Calculated properties

Co2CuAl4 [I4/mmm] by EAM (force field) -> volume 14 Å3/atom
Sr2BiSbO2Te3 [No. 8] by HSE06 -> volume 28 Å3/atom
Ta3PdAu2 [P4/mmm] by r2SCAN -> volume 17 Å3/atom
carbon diselenide [No. 60] by HSE06+D3 -> volume 34 Å3/atom
Sc5Co4Pd [P4/mmm], -3% biaxial strain in the (001) plane by N12 -> volume 15 Å3/atom
Ag3TaSSe3 [No. 160], (11-20)-plane biaxial strain: -1% by r2SCAN -> volume 29 Å3/atom
PtCoO2 [R-3m], +3% uniaxial strain along [0001] by AM05 -> volume 10 Å3/atom
YSc2InC [P4/mmm] by MACE-MPA-0 (machine-learned potential) -> volume 20 Å3/atom
PdIn2SnO6 [No. 146] by PBEsol -> volume 13 Å3/atom
Ru2CuAl6 [Immm] by MACE-MPA-0 (machine-learned potential) -> volume 17 Å3/atom
HfPd2In [No. 123] by PET-OMat-S (machine-learned potential) -> volume 19 Å3/atom
Sb2S7 [No. 2] by r²SCAN+D3(BJ) -> volume 26 Å3/atom
Pb2SnS3 [No. 38], under uniaxial strain of -1.5% in the [001] direction by r²SCAN+rVV10 -> volume 25 Å3/atom
RbLa2TlSe4 [No. 187] by rMS-RPBEl -> volume 34 Å3/atom
FeMnPtPd2Ni3 [Pm], at 4.5 GPa by HSE06 (remark: doubtful: the cell isn't fully relaxed) -> volume 13 Å3/atom
Li3In2 [No. 166], (0001)-plane biaxial strain: +0.5% by r2SCAN -> volume 19 Å3/atom; vs expt.: unstrained Li3In2 (R-3m): volume = 19.18 Å³/atom (diffraction)